First-principles data

According to rev-vdW-DF2, WMoTe4 in P-6m2 (at 3 GPa) has a (V − V_0)/V_0 of -6.039 %.
At the PBEsol level, trigonal ordered Cd₀.₂Zn₀.₈S in P3m1, #156 (-1% biaxial strain in the (0001) plane) shows a harmonic mean of the directional hole effective masses of 0.594 m_e, a ΔE vs. the undeformed cell of 2.051 meV/atom and a mean in-plane normal stress in the tension-positive convention of -1.400 GPa.
At the PBEsol level, NaCl-type RbBr (-3% uniaxial strain along [001], other dimensions held) shows a theoretical E_gap of 4.2 eV. As measured, unstrained RbBr (rocksalt, Fm-3m) has a band gap of 7.4 eV.
According to PBE, AgY2Ge2 in P4/mbm (-1% biaxial strain in the (100) plane) has a cell volume per atom of 22 Å^3/atom.
According to PBEsol, B3As2Sb in P3m1 (-1.6% uniaxial strain along [0001]) has a frequency of the lowest Γ-point optical mode (negative values denote imaginary frequencies) of 96.76 cm-1, a one-third of the trace of the high-frequency dielectric tensor of 10.47 and a zero-frequency electronic refractive index (directional average) of 3.236.
At the PBEsol level, cubic gadolinium sulfide GdS in Fm-3m, #225 (remark: not the ground state) shows a cell volume per atom of 21 Å^3/atom.
According to LDA, rhombohedral In in R-3m, #166 has a cell volume per atom of 25 Å^3/atom. Measurements on In (I4/mmm) find a volume of 25.49 Å³/atom (diffraction).
According to r2SCAN, a two-dimensional crystal of ordered GaSe₀.₅S₀.₅ has a harmonic mean of the directional hole effective masses of 2.683 m_e.
At the SCAN level, rhombohedral Ti₄C₃N in R-3m, #166 (remark: doubtful: it includes the strain energy of another functional's geometry) shows a formation energy of -1.3 eV atom⁻¹.
At the PET-MAD-S 1.6 (machine-learned potential) level, cubic SrTiO₃ (-0.8% uniaxial strain along [110]) shows a ΔE vs. the undeformed cell of 0.675 meV/atom and a σ_uniaxial (tensile > 0) of -2.282 GPa.
According to rev-vdW-DF2, tetragonal MgGe₂Sn₃O₆ in P4mm, #99 (on the lattice of MgCd2Sn3O6) has an average nearest-neighbor distance ⟨d_NN⟩ of 2.201 angstrom and a mean distance between the germanium site and the 4 closest atoms of 2.197 angstrom.
According to PBE+rVV10L, orthorhombic intermetallic MnNi₂Zn in Pmmm, #47 has a theoretical E_gap of 0.0 eV.